We ran r²SCAN on Ba2ZrTiO6 (space group Fm-3m) (at a pressure of 5 GPa) and found that its calculated band gap is 2.9 eV. Measurements on Ba2ZrTiO6 (alloy, Pm-3m) at ambient pressure find a band gap of 3.3 eV (diffuse reflectance).